When the (01-12) surface of Ti5Al2C3 (R-3m) is calculated with r2SCAN, the vacuum work function is 3.98 eV. When Sr3NdMn2O8 (Amm2) is calculated with r2SCAN, the elongation of the Wulff polyhedron is 1.02, the flatness of the Wulff construction is 1.201, the percentage area of the main crystallographic form in the equilibrium habit is 36 %, the mean surface energy of the equilibrium morphology is 1.04 J/m², the energy of formation of a 5 nm nanocrystal is -2.786 eV per atom and the sphericity of the equilibrium crystal shape is 0.86. When Al2TeSe2 (No. 109) is calculated with G0W0 from r2SCAN (with r2SCAN's spin-orbit coupling added), the calculated direct QP gap (G₀W₀+SOC) is 4.07 eV and the calculated energy of the minimum direct gap above E_g in G₀W₀ with SO coupling is 0.06 eV. We ran HSE06 on spinel zinc gallate (No. 227) and found that its calculated E_g^dir is 4.67 eV and its calculated electronic band gap E_g with SOC included is 4.46 eV. When Cu4O(PO4)2 (No. 2) is calculated with r2SCAN, the cell volume per atom is 11.3 Å^3/atom. As measured, it has a volume of 11.25 Å³/atom (diffraction). We ran r2SCAN on TbRhH3 (Cmcm) and found that its ρ is 8.72 g/cm3, its decomposition energy ΔE_d (compound minus competing phases) is -66 meV atom⁻¹ and its density of states at the Fermi energy is 0.10 per eV per atom. We ran r2SCAN+rVV10 on GdIrIn (No. 189) and found that its max. atomic moment is 7.08 Bohr magnetons, its saturation magnetization is 0.00 T, its magnitude of the spin polarisation P at the Fermi energy is 0.00 % and its E(lowest non-FM order) − E(FM) is -5 meV per magnetic atom. When the (010) barium orthotitanate surface (No. 14) is calculated with r2SCAN, the ionisation energy is 4.54 eV. We ran r2SCAN+rVV10 on 1T-molybdenum disulfide and found that its energy per unit area required to peel a layer from the bulk is 26.0 meV/Å^2 and its exfoliation energy excluding the vdW contribution is 5.35 meV/Å^2. When LiIr4Al3 (Im-3m) is calculated with r2SCAN, the calculated E_gap is 0.00 eV. When wurtzite aluminum nitride (No. 186) is calculated with DD-RSH-CAM, the calculated E_gap is 6.47 eV. As measured, it has a band gap of 6.2 eV (2H, 300 K). We ran r2SCAN on LiBaSb (No. 62) and found that its formation energy from the elements is -1.14 eV per atom. We ran r2SCAN on La3NiPt (No. 146) and found that its net magnetic moment μ is 0.00 μB per atom. When CuPd5Se8 (No. 216) is calculated with r2SCAN, the rigidity modulus is 21 GPa and the modulus of elasticity in tension is 58 GPa. When nickel sulfate (No. 63) is calculated with r2SCAN+rVV10, the elongation of the Wulff polyhedron is 1.01, the flatness of the Wulff construction is 1.32, the mean surface energy of the equilibrium morphology is 0.88 J/m², the energy of formation of a 5 nm nanocrystal is -1.386 eV per atom and the sphericity of the equilibrium crystal shape is 0.92. We ran r2SCAN+rVV10 on AgIn2Te4 (R-3m) (no spin) and found that its formation energy from the elements is -0.25 eV per atom. When iron pyroborate (No. 2) is calculated with r2SCAN, the net magnetic moment μ is 0.00 μB per atom. We ran r2SCAN+rVV10 on Pb24NiSn7Te32 (No. 160) and found that its formation energy from the elements is -0.41 eV per atom. When KScSe2 (No. 166) is calculated with r2SCAN+rVV10, the formation energy from the elements is -1.89 eV per atom. When sodium cyanate (No. 160) is calculated with G0W0 from r2SCAN, the calculated direct QP gap (G₀W₀+SOC) is 8.48 eV and the calculated energy of the minimum direct gap above E_g in G₀W₀ with SO coupling is 0.20 eV. When BaSrNiWO6 (F-43m) is calculated with r2SCAN+U+rVV10, the net magnetic moment μ is 0.00 μB per atom. We ran r2SCAN on Ca2Mg7 (No. 166) and found that its cell volume per atom is 27.1 Å^3/atom. When the (10-1) surface of Y2GaSn (P21/m) is calculated with PBEsol, the vacuum work function is 2.84 eV. When the neutral Zn vacancy (V(Zn)) in La2Ag2Zn15 (No. 166) is calculated with r2SCAN, the ΔM_tot per vacancy is 0.00 Bohr magnetons.